DFT results

cubic ZrO2 by AM05+SOC → atomic volume 11 A^3/atom; vs experiment: volume 11.34 Å³/atom (diffraction)
orthorhombic InAl5Sb6 (C222), +1.2% axial strain in the [100] direction by GGA-PBEsol → atomic volume 30 A^3/atom
Sr2HfTiO6 (P4/mmm), P4/mmm order with 33% unlike pairs by GGA-PBEsol → atomic volume 13 A^3/atom
Hg2STe (P3m1), -2% biaxial strain in the (0001) plane by DFT-LDA → atomic volume 28 A^3/atom
rhombohedral SrCdF4 (R-3m), pressure: 8 GPa by MACE-MPA-0 (machine-learned potential) → atomic volume 14 A^3/atom
orthorhombic Sb2O3 (Pccn) by PET-OMAD-S+D3(BJ) (machine-learned potential) → atomic volume 15 A^3/atom; vs experiment: volume 16.56 Å³/atom (diffraction)
tetragonal PbCuTiO4 (I4mm) by SevenNet-0 (machine-learned potential) → atomic volume 13 A^3/atom
orthorhombic CdZn3S2Te2 (Cmm2) by PET-MAD-S 1.6 (machine-learned potential) → atomic volume 25 A^3/atom
tetragonal RuMo4 (I4/mmm), pressure: 3 GPa by GGA-PBE → atomic volume 15 A^3/atom
orthorhombic ZrMo3Fe3Si6 (Cmm2) by SevenNet-0 (machine-learned potential) (remark: not the ground state) → atomic volume 14 A^3/atom
vacancy-ordered double perovskite Rb2SnCl6 (Fm-3m) by GGA-PBEsol → atomic volume 29 A^3/atom; vs experiment: volume 28.94 Å³/atom (diffraction)
rhombohedral Mg2PBr (R3m) by DFT-LDA → atomic volume 26 A^3/atom
monoclinic SnGe4SiN8 (C2/m) by PET-OMAD-S (machine-learned potential) → atomic volume 10 A^3/atom
monoclinic Si5GeN8 (Pm), (001)-plane biaxial strain: -1.5% by GFN1-xTB (tight binding) → atomic volume 11 A^3/atom
trigonal AgSb2GaSe5 (P3m1) by optB88-vdW → atomic volume 25 A^3/atom
monoclinic HfZrO4 (P21), (100)-plane biaxial strain: +1.6% by PET-OMAD-S (machine-learned potential) → atomic volume 12 A^3/atom